r2SCAN+D4 predicts that hexagonal GST124 (R-3m, no. 166) has a total magnetic moment per atom of 0.00 μB per atom.
Experimentally, SnTl4S3 (P4/ncc) has a volume of 27.26 Å³/atom (diffraction). r2SCAN+rVV10 gives SnTl<sub>4</sub>S<sub>3</sub> (P4/ncc, no. 130) a mean atomic volume of 27.1 Å3/atom.
DFT (LDA) predicts that Bi<sub>2</sub>SrTe<sub>4</sub> (R-3m, no. 166) has a calculated density of 7.19 g/cm³.
When PbZrO3 (Pbam) is measured, the static permittivity is 200 (ceramic, at 1 MHz). DFT-r2SCAN gives rhombohedral PbZrO3 (R3m) an ε(0) of 45.5.
r2SCAN+rVV10 predicts that CuGeSiP<sub>3</sub> (Cc, no. 9) has a maximum eigenvalue of the hole effective-mass tensor of 14.61 m₀, a vertical energy spacing from the valence band edge to the next band below of 0.20 eV, a closest approach in energy of the top valence band to the next lower band around the VBM of 0.13 eV, a max(⟨m<sub>e</sub>*⟩, ⟨m<sub>h</sub>*⟩) of 0.40 m₀ and a contrast between the preferred directions of electrons and holes of 18.3.
r2SCAN+rVV10 with independent particles and HSE06's gap, where absorption reaches 1 per μm gives GaTeCl (Pnnm, no. 58) (remark: by direct transitions alone, 0.15 eV above the indirect gap) an optical absorption edge taken at α = 1 μm⁻¹ of 3.18 eV.
DFT-r2SCAN predicts that VRbTeO<sub>6</sub> (P1, no. 1) (remark: without LO-TO splitting) has a highest optical phonon frequency at Γ of 988 cm⁻¹.
PBEsol, Reuss's bound at 300 K predicts that Tb2PbC (P63/mmc) has a B<sub>R</sub> (300 K, PBEsol) of 75.5 GPa.